Simulation summary

Within TPSS, C20H16 (P-1) (P = 4.5 GPa) is found to have a CBM effective mass of 3.30 m₀.
CdHg3Te4 (I-42m) (-1% biaxial strain parallel to (100)) was studied in r2SCAN meta-GGA, where its energy relative to the unstrained structure equals 0.799 meV per atom and its mean in-plane stress σ_∥ (positive = tensile) equals -0.375 GPa.
Measurements on Cr2B (I4/mcm) at ambient pressure find a volume of 9.67 Å³/atom (diffraction). Within r2SCAN meta-GGA, Cr2B (I4/mcm) (at 4.5 GPa) is found to have a volume of 9.1 Å³ per atom.
Within r2SCAN meta-GGA, CoIn3 (P42/mnm) (-0.8% biaxial strain in the (100) plane) is found to have an electronic density of states near the Fermi level (within about 0.4 eV) of 0.402 states/eV per atom, an energy relative to the unstrained structure of 1.348 meV per atom and a mean in-plane stress σ_∥ (positive = tensile) of -1.292 GPa.
In the lab, unstrained ZnO (P63mc) shows a band gap of 3.37 eV (powder, 10 K, photoluminescence). zincite (zinc(II) oxide) (+2.4% biaxial strain parallel to (10-10)) was studied in SCAN+rVV10, where its theoretical minimum direct band gap equals 1.023 eV.
Experimentally, SrS (Fm-3m) at ambient pressure has a volume of 27.26 Å³/atom (diffraction). SrS (Pm-3m) (at 3 GPa) was studied in HSE06 hybrid DFT, where its volume equals 23.1 Å³ per atom.
Within r2SCAN meta-GGA, Y2Ru3RhB4C2 (C222) (remark: doubtful: the average over energy may be far from the value at the Fermi level itself, and can even change the other way) is found to have an electronic density of states near the Fermi level (within about 0.4 eV) of 0.656 states/eV per atom.
Within SCAN, Hg3SnTe3S (Cm) (remark: doubtful: it includes the strain energy of another functional's geometry) is found to have an E_f of -0.10 eV/atom.
Eu2Co3RuSi4 (C222) (+3% strain applied along the [010] axis) was studied in r2SCAN meta-GGA, where its volume equals 16.1 Å³ per atom.
Within SCAN+rVV10, NbAu2Co (P4/mmm) (in the unit cell of NbIr2Co) is found to have a magnetization M of 0.51 μ_B/atom.
Within SevenNet-l3i5 (machine-learned potential), MnNi15 (Pm-3m) (remark: without LO-TO splitting) is found to have a top zone-centre optical mode of 281 1/cm.
LaNiRuSn2 (P4/nmm) was studied in vdW-DF, where its electronic density of states near the Fermi level (within about 0.2 eV) equals 0.588 states/eV per atom.
Within HSE06 hybrid DFT, ZrB12 (Fm-3m) is found to have a lowest zone-center optical phonon frequency (negative if imaginary) of 195.2 1/cm.
Within OFR2, BaFeNiP2O8 (R3) is found to have an electronic density of states near the Fermi level (within about 0.4 eV) of 0.374 states/eV per atom, a spin polarisation in the vicinity of the Fermi level of -100 % and a largest on-site spin moment of 3.617 Bohr magnetons.
PuGe2 (P6/mmm) was studied in GGA-PBEsol (remark: not the ground state), where its E_f equals -0.47 eV/atom.
Co7Ni2Cu (P3m1) (-3.6% strain applied along the [0001] axis) was studied in GGA-PBEsol, where its volume equals 10.3 Å³ per atom.
Within PET-MAD-S 1.6 (machine-learned potential), Fr3RbNa2BiAs (P3m1) is found to have an E_f of -0.43 eV/atom.
Within GGA-PBEsol, Y2CoNi3Si4 (P-4m2) (+1.5% biaxial strain in the (100) plane, other dimensions held) is found to have a mean nearest-neighbour (NN) spacing of 2.446 angstrom, a distance from yttrium to the closest atom in its first coordination shell of 3.002 angstrom and a first-shell Y bond distance (max.) of 3.134 angstrom.
C14H22CuN4 (P-1) was studied in r2SCAN+D3(BJ) (remark: doubtful), where its CBM effective mass equals 5.10 m₀.
Hf6SnBi2 (P-6) was studied in PET-MAD-S 1.6 (machine-learned potential), where its volume equals 22.8 Å³ per atom.
Within r2SCAN meta-GGA, CoCuBi (F-43m) (remark: doubtful: the cell is unstable against strain in DFT) is found to have a c11 of 59.86 GPa, a c12 of 64.71 GPa and a c44 of 8.58 GPa.
CaCdMo2O8 (I-4) (in the unit cell of SrCaMo2O8) was studied in vdW-DF-C09, where its hole effective mass (harmonic mean over directions) equals 2.484 m₀.
C6H10Cl4N4Sn (P-1) was studied in rVV10 (remark: doubtful: it relaxed to a cell whose proportions differ from the given one's by over 8%), where its volume equals 13.5 Å³ per atom.
Within HSE06 hybrid DFT, Mg14Si5O24 (Pbam) (+2% biaxial strain in (001), no Poisson relaxation) is found to have a mean nearest-neighbour (NN) spacing of 1.831 angstrom, a distance from magnesium to the closest atom in its first coordination shell of 2.013 angstrom and a first-shell Mg bond distance (max.) of 2.304 angstrom.